ScNi4P3 (Amm2) by r²SCAN => net magnetization 0.00 μ_B/atom
HgCN2 (P21/c) by r2SCAN+rVV10 => volume 15.1 Å3/atom; vs experiment: volume 15.25 Å³/atom (diffraction)
LuInO3 (P63cm), gap: HSE06 by the Bethe-Salpeter equation (on r2SCAN's bands, from HSE06's gap) => optical gap (first bright exciton, based on the HSE06 fundamental gap) 3.34 eV
La3Pt8Ga3(130) slab (Immm) by r2SCAN+rVV10 => WF 3.91 eV
ZnWO4 (P2/c) by r2SCAN, with faces that a learned potential relaxed and DFT didn't => energy of formation of a 5 nm nanocrystal based on surface slabs optimised with an ML potential instead of DFT -2.065 eV atom⁻¹
huntite-type PrFe3(BO3)4 by r2SCAN+U => enthalpy of formation -2.48 eV atom⁻¹
Cu3Co9O16 (C222) by r²SCAN => enthalpy of formation -1.23 eV atom⁻¹
Ca4S3 (Pm-3m) by vdW-DF3-opt2 => ρ 2.39 g/cm^3, energy above the lowest-energy combination of other phases 70 meV per atom, DOS(EF) 0.10 per eV per atom
Co14Pt (P42/mnm) by r²SCAN => net magnetization 1.77 μ_B/atom
YAsS (Pnma), neutral missing S atom, S-rich by r²SCAN => E_form 4.23 eV
double perovskite La2MgGeO6 by HSE => calculated lowest direct bandgap 6.24 eV, ρ 6.69 g/cm^3, energy above the lowest-energy combination of other phases 3 meV per atom
InAsSe(001) slab (C2/m) by r2SCAN+rVV10 => γ_surf 0.14 J m⁻²
ordered Ge0.125Si0.875 (P-43m) by r2SCAN+rVV10 => volume 20.3 Å3/atom
ordered Ba0.25Sr0.75O (Pm-3m) by PBE0 => calculated lowest direct bandgap 4.65 eV, ρ 5.29 g/cm^3, energy above the lowest-energy combination of other phases 40 meV per atom
MnWO4 (P2/c) by r2SCAN+U => OER overpotential 0.95 V, free energy change from *OH to *O 2.18 eV, OH* binding free energy ΔG_OH 1.19 eV, absolute deviation of ΔG_O − ΔG_OH from 1.6 eV 0.58 eV
Cs2PtSb2 (Cmcm) by r2SCAN+rVV10 => net magnetization 0.00 μ_B/atom
ThCu4Al8 (I4/mmm) by r²SCAN => net magnetization 0.00 μ_B/atom
MgGaAl(001) slab (Pnma) by r²SCAN => WF 3.91 eV
Y3Au4Al7(112) slab (C2/m) by r²SCAN => WF 4.09 eV
CuIn5O8(100) slab (F-43m) by r2SCAN+rVV10 => WF 4.10 eV
HoRh2Sn (I4/mmm) by r²SCAN (remark: 4f moments left out) => net magnetization 0.00 μ_B/atom
As16S17 (P2) by HSE => calculated lowest direct bandgap 2.96 eV, ρ 2.60 g/cm^3, energy above the lowest-energy combination of other phases 8 meV per atom
CsCu(SO4)2 (C2/m) by r2SCAN+U => max. atomic moment 1.02 Bohr magnetons, μ_0M_s 0.00 T, E(lowest non-FM order) − E(FM) -15 meV per magnetic atom
ordered Mg0.5Hg0.5SiP2 (I-4) by HSE => calculated lowest direct bandgap 2.19 eV
NiAl15Sb12As4 (R3m) by r2SCAN+rVV10 => enthalpy of formation -0.25 eV atom⁻¹
Ga2V4O9 (C2/c), element: O, face: (0 0 1) by r2SCAN+U => surface oxygen vacancy formation energy 5.23 eV
Ca6MnO7(OH) (I4mm) by r²SCAN => volume 13.1 Å3/atom
IO3 (P-1) by r2SCAN+D4 => volume 13.6 Å3/atom
MgNi7C32O32 (R3) by r2SCAN+rVV10 => volume 15.8 Å3/atom
Zr6ZnGa (Pm-3) by r²SCAN => compression modulus 103 GPa
CsNaTe (P4/nmm) by r2SCAN+rVV10 => G-modulus 7 GPa, E-modulus 20 GPa
Hf5TiN6 (C2/m) by r²SCAN => volume 11.3 Å3/atom